Calculated properties

1. FeSn2 [Fddd]: HSEsol D(E) averaged from about 0.4 eV below to about 0.4 eV above E_F 0.311 states/eV per atom, DOS spin polarization near E_F -0.48 %, largest on-site spin moment 2.896 μ_B [measured: FeSn2 (C16 (CuAl2 type), I4/mcm): ordered moment 1.64 μB (for Fe, 5 K)]
2. Al2Ba2Se9SnSr [P-3m1]: DFT (r2SCAN) D(E) averaged from about 0.4 eV below to about 0.4 eV above E_F 0.542 states/eV per atom
3. Pt3Se8Ta [C2/m], -1.6% [001] uniaxial strain: rMS-RPBEl D(E) averaged from about 0.4 eV below to about 0.4 eV above E_F 0.264 states/eV per atom
4. AuCuRu4Sc6 [I4/mmm], +1.5% [100]/[001] shear strain: DFT (LDA) D(E) averaged from about 0.4 eV below to about 0.4 eV above E_F 0.512 states/eV per atom
5. Nb2S8TaZr [P-6m2]: MS1 D(E) averaged from about 0.4 eV below to about 0.4 eV above E_F 0.529 states/eV per atom
6. simple cubic Si, relaxed from Pm-3m: r2SCAN+rVV10 D(E) averaged from about 0.4 eV below to about 0.4 eV above E_F 0.406 states/eV per atom
7. NiPtRu4 [Pm], ordered Amm2 structure: hybrid DFT (HSE06) D(E) averaged from about 0.4 eV below to about 0.4 eV above E_F 0.828 states/eV per atom
8. AsIn3Sb2 [P-3m1], P3m1 ordering, 33% unlike pairs: DFT-PBEsol (remark: doubtful: a label or description may not fit the structure that was computed) D(E) averaged from about 0.4 eV below to about 0.4 eV above E_F 0.531 states/eV per atom, energy per atom referenced to the P-3m1-ordered phase with 33% unlike pairs 0.352 meV/atom
9. Ga10La2Ni [I4/mmm]: DFT-PBEsol D(E) averaged from about 0.4 eV below to about 0.4 eV above E_F 0.274 states/eV per atom
10. ordered TaMoS3.5Te0.5 [P3m1], -1% [1-100] uniaxial strain: rev-vdW-DF2 D(E) averaged from about 0.4 eV below to about 0.4 eV above E_F 0.375 states/eV per atom, elastic strain energy 1.104 meV/atom, uniaxial stress (tension positive) -1.760 GPa
11. La4Pd3Rh [P-1]: HISS D(E) averaged from about 0.4 eV below to about 0.4 eV above E_F 0.556 states/eV per atom
12. G-phase Al12Mn, uniaxial ε_[111] = +1.5%, ε_⊥ = 0: DFT (r2SCAN) D(E) averaged from about 0.4 eV below to about 0.4 eV above E_F 0.276 states/eV per atom, elastic strain energy 2.226 meV/atom, uniaxial stress (tension positive) 2.957 GPa
13. CaGaInMg5 [C2/c]: DFT-PBEsol D(E) averaged from about 0.4 eV below to about 0.4 eV above E_F 0.356 states/eV per atom
14. CuSn2O3 [P4mm], -0.75% uniaxial strain along [110]: DFT (LDA) D(E) averaged from about 0.4 eV below to about 0.4 eV above E_F 0.316 states/eV per atom
15. Br5ClCrCs2 [I4mm], opposite spins on successive (110) layers: DFT (r2SCAN) D(E) averaged from about 0.4 eV below to about 0.4 eV above E_F 1.306 states/eV per atom, largest on-site spin moment 2.845 μ_B, energy difference ΔE relative to the ferromagnetically initialised solution 40.70 meV per Cr atom
16. AuNi8PdSn2 [P-1]: WC D(E) averaged from about 0.4 eV below to about 0.4 eV above E_F 1.349 states/eV per atom
17. Pd5Ni4 [Immm], no spin: DFT-PBEsol D(E) averaged from about 0.4 eV below to about 0.4 eV above E_F 2.132 states/eV per atom, total energy minus that of the run with ferromagnetic starting moments 76.82 meV per Ni atom
18. ordered Sr0.5Ca0.5Se2 [Cmmm]: BEEF-vdW D(E) averaged from about 0.4 eV below to about 0.4 eV above E_F 0.353 states/eV per atom
19. Ag3Br8Cu [R-3m], at 2 gigapascals: DFT (r2SCAN) D(E) averaged from about 0.4 eV below to about 0.4 eV above E_F 0.807 states/eV per atom
20. Sb2U [P4/nmm], uniaxial ε_[100] = +1.5%, ε_⊥ = 0: DFT (r2SCAN) (remark: doubtful: the cells may be in different spin or electronic states, so their differences needn't come from the stated change) D(E) averaged from about 0.4 eV below to about 0.4 eV above E_F 0.842 states/eV per atom, largest on-site spin moment 2.186 μ_B [measured: unstrained Sb2U (P4/nmm): ordered moment 1.88 μB (for U)]
21. Ni6Ta7 [R-3m]: DFT-PBEsol D(E) averaged from about 0.4 eV below to about 0.4 eV above E_F 0.931 states/eV per atom, isotropic shear modulus μ (Hill approximation) 106.7 GPa, modulus of elasticity (Hill average) 278.1 GPa, single-crystal elastic constant C11 399.1 GPa, single-crystal elastic constant C12 156.9 GPa, single-crystal elastic constant C13 148.1 GPa
22. As2NiPdY2 [Pmc2_1], +1.6% [010] uniaxial strain: DFT (LDA) D(E) averaged from about 0.4 eV below to about 0.4 eV above E_F 0.424 states/eV per atom
23. Ti3VSe3Te5 [P3m1]: r2SCAN+rVV10 D(E) averaged from about 0.4 eV below to about 0.4 eV above E_F 0.434 states/eV per atom, DOS spin polarization near E_F 14.39 %, largest on-site spin moment 1.318 μ_B
24. RuSiTi [Pnma], -2% [010] uniaxial strain: AM05 (remark: doubtful: the average over energy may be far from the value at the Fermi level itself, and can even change the other way) D(E) averaged from about 0.4 eV below to about 0.4 eV above E_F 0.632 states/eV per atom